First-principles data

Task: estimate the DFT-HSE06 result for ordered HgSe₀.₂₅Te₀.₇₅ in R3m, rhombohedral (ε_[0001] = +1%, uniaxial).
Answer: calculated energy band gap 0.00 eV

Task: estimate the DFT (LDA) result for L12 Ni₃Ge (in the unit cell of Ni₃Si).
Answer: net spin moment 0.00 μB/atom

Task: estimate the DFT-PBEsol result for SbB₂N₃ in C2/m, monoclinic (remark: doubtful).
Answer: conduction-band effective mass 0.33 m_e

Task: estimate the DFT-PBEsol result for orthorhombic yttrium chromite (+3% (001) biaxial strain, out-of-plane dimension fixed) (remark: not the ground state).
Answer: maximum local spin moment 2.381 μB, ΔE vs. the undeformed cell 26.76 meV/atom and mean in-plane stress σ∥ (positive = tensile) 12.50 GPa
Measurements on unstrained YCrO3 (orthorhombic perovskite, Pnma) find an ordered moment of 3 μB (for Cr, neutron diffraction).

Task: estimate the PET-OMat-S (machine-learned potential) result for Sr3Mn2O7 in I4/mmm.
Answer: volume per atom 12.7 Å³/atom

Q: What does DFT (LDA) give for intermetallic RePt₉ in P6̄m2, hexagonal (at 6 GPa)?
A: The near-Fermi-level density of states (DOS, window half-width ≈ 0.2 eV) is 1.452 states/eV per atom.

Task: estimate the DFT (LDA) result for HgZnO2 in R3m (remark: without LO-TO splitting).
Answer: highest phonon wavenumber at q = 0 (without LO–TO splitting) 589 cm-1

Task: estimate the HSE06@PBE result for SrHF in F-43m (+1.5% biaxial strain in the (001) plane).
Answer: calculated energy band gap 5.81 eV

Task: estimate the GFN1-xTB (tight binding) result for alpha-Si3N4 in P31c (+2.4% biaxial strain in the (0001) plane, other dimensions held).
Answer: ΔE vs. the undeformed cell 17.10 meV/atom and mean in-plane stress σ∥ (positive = tensile) 9.654 GPa

Task: estimate the rev-vdW-DF2 result for Sn₂SiC in P6̄m2, hexagonal.
Answer: volume per atom 25.3 Å³/atom

Q: What does PBEsol+D3 give for a 2D form of BiSbTe₃?
A: The VBM depth below vacuum is 5.07 eV.

Q: What does DFT-PBEsol give for SnSiO4 in Cmmm (+0.75% biaxial strain in the (001) plane)?
A: The lowest Γ-point phonon frequency excluding acoustic modes (imaginary reported as negative) is 139.9 cm-1 and the orientationally averaged electronic relative permittivity εr,∞ is 4.112.

Task: estimate the DFT-PBEsol result for CsCaBr3 in P63/mmc (remark: without LO-TO splitting).
Answer: highest phonon wavenumber at q = 0 (without LO–TO splitting) 281 cm-1

Q: What does DFT (LDA) give for Ge₂SbGaSe₅ in P3m1, trigonal (remark: doubtful: it includes the strain energy of another functional's geometry)?
A: The formation energy is -0.28 eV/atom.

Q: What does PBE+D3(BJ) give for the cadmium tin oxide CdSnO₂ in P2₁/m, monoclinic?
A: The volume per atom is 17.2 Å³/atom.

Q: What does PET-OMat-S (machine-learned potential) give for NiPt₃Ge₂Si₂ in Pm, monoclinic?
A: The GH is 54.71 GPa and the Young's modulus E in the Hill approximation is 146.8 GPa.

Q: What does SCAN give for boron suboxide (B₆O) in R3̄m, rhombohedral?
A: The volume per atom is 7.3 Å³/atom.
In the lab, it shows a volume of 7.34 Å³/atom (diffraction).

Q: What does DFT-PBEsol give for 2H-CuInO2 in P63/mmc?
A: The GH is 36.58 GPa, the Young's modulus E in the Hill approximation is 100.6 GPa, the single-crystal elastic constant C13 is 108.3 GPa, the single-crystal elastic constant C33 is 337.4 GPa and the single-crystal elastic constant C44 is 17.17 GPa.

Q: What does DFT-PBE give for the yttrium cobalt germanide Y₄Co₇Ge₆ in Im3̄m, cubic?
A: The formation energy is -0.55 eV/atom.

Q: What does HSE06@PBE give for a sheet of HfSSe (+1% biaxial strain in its plane) (remark: doubtful)?
A: The VBM depth below vacuum is 6.22 eV.

Q: What does PBE+D3(BJ) give for the tungsten molybdenum sulfide WMo₂S₆ in Cm, monoclinic (ε_[010] = -0.75%, uniaxial)?
A: The ΔE vs. the undeformed cell is 0.745 meV/atom and the uniaxial stress σ (positive in tension) is -1.727 GPa.

Q: What does GLLB-SC give for ZrSi₃O₈ in P3, trigonal (uniaxial strain ∥ [0001]: +1.6%, transverse dimensions constant)?
A: The calculated min. direct gap is 8.796 eV.

Q: What does DFT-r2SCAN give for Ga3AlN4 in P3m1?
A: The calculated energy band gap is 2.78 eV.
Experiment gives Al0.25Ga0.75N (alloy, amorphous) an optical gap of 4.1 eV (film, from transmission cutoff near 300 nm, UV-visible transmission).

Q: What does CHGNet 0.3.0 (machine-learned potential) give for lithium nickel oxide (LiNiO₂) in P4/mmm, tetragonal (in the unit cell of LiTiO₂)?
A: The single-crystal elastic constant C44 is 43.97 GPa, the ν (Hill average) is 0.323, the aggregate compressional wave velocity VP is 5.775 km/s, the polycrystalline transverse sound velocity is 2.955 km/s and the elastic-constant Debye temperature TD is 477.0 K.